Computed values

| crystal | space group | case | functional | remark | volume [Å³ per atom] | experiment |
|---|---|---|---|---|---|---|
| Rb2NaIrF6 | Fm-3m | - | PET-OMAD-S (machine-learned potential) | - | 15 | - |
| AsGa2In2P3 | Fmm2 | - | PBEsol | - | 23 | - |
| Cu2Sn | P4/nmm | - | HSE06 | - | 16 | - |
| WNi3Mg2 | P4/mmm | - | r²SCAN | - | 13 | - |
| Br4Li2Zn | I-4 | - | LDA | - | 25 | Br4Li2Zn (Pnma): volume 24.79 Å³/atom (diffraction) |
| AuPtRuV | Pmmm | -1.5% biaxial strain in the (100) plane | r²SCAN | doubtful | 15 | - |
| CsNdO2 | R-3m | at 2 GPa | vdW-DF2 | - | 21 | CsNdO2 (P63/mmc) at ambient pressure: volume 20.03 Å³/atom (diffraction) |
| Cs3AuIBr | Imm2 | - | PET-OMat-S (machine-learned potential) | - | 54 | - |
| Al2Se5 | I4/m | -1% biaxial strain in the (001) plane | r²SCAN+D3(BJ)-ATM | - | 24 | - |
| SSe2Sr3 | P-3m1 | - | PET-MAD-S 1.6 (machine-learned potential) | - | 30 | - |
| Ca2Sn3Al | Cm | - | HSE12 | - | 27 | - |
| Ba2Bi2O2S3 | C2/m | - | HSE06 | - | 25 | - |
| Al2H2SSe | P1 | - | rVV10 | - | 20 | - |
| KRhS2 | P-3m1 | - | PET-MAD-S 1.6 (machine-learned potential) | - | 20 | - |
| Br2ClIK4 | I-4 | - | r²SCAN | - | 51 | - |
| Al2CuPdSc2 | C2/m | - | HSE06 | - | 17 | - |